DFT results

* NiSc7Br12 (R-3): r2SCAN+rVV10 average volume per atom 25.9 A^3/atom
* U3Si (I4/mcm): r2SCAN average volume per atom 19.1 A^3/atom; vs lab value: volume 19.77 Å³/atom (diffraction)
* benitoite-type BaSi4O9: r2SCAN average volume per atom 12.3 A^3/atom
* InP0.244As0.756 (F-43m), randomly mixed alloy: r2SCAN+rVV10 average volume per atom 27.4 A^3/atom
* cubic strontium stannate (Pm-3m): r2SCAN average volume per atom 13.4 A^3/atom; vs lab value: SrSnO3 (Pnma): volume 13.07 Å³/atom (diffraction)
* ZnSnSb0.208As1.792 (I-42d), randomly mixed alloy: r2SCAN+rVV10 average volume per atom 25.6 A^3/atom
* Bi1.25Sb0.75S3 (Pnma), random alloy: r2SCAN+rVV10 average volume per atom 25.0 A^3/atom
* TlOsO3 (R-3): r2SCAN+rVV10 average volume per atom 16.3 A^3/atom
* Ni1.5Fe0.5B (I4/mcm), randomly mixed alloy: r2SCAN average volume per atom 8.7 A^3/atom
* Ag2NiScF7 (Imm2): r2SCAN+U average volume per atom 13.8 A^3/atom
* Y5Ir0.5Rh1.5In4 (Pbam), randomly mixed alloy: r2SCAN average volume per atom 24.1 A^3/atom
* NiMn2O6 (P-31m): r2SCAN average volume per atom 9.2 A^3/atom
* GdLaCuO4 (I4/mmm), randomly mixed alloy: r2SCAN average volume per atom 13.6 A^3/atom
* TiSe5 (Cmcm): r2SCAN+rVV10 average volume per atom 24.4 A^3/atom
* GdAl0.375Sc0.625O3 (Pnma), randomly mixed alloy: r2SCAN average volume per atom 11.7 A^3/atom
* Pt3Ge0.5Al0.5 (I4/mcm), random alloy: r2SCAN average volume per atom 15.0 A^3/atom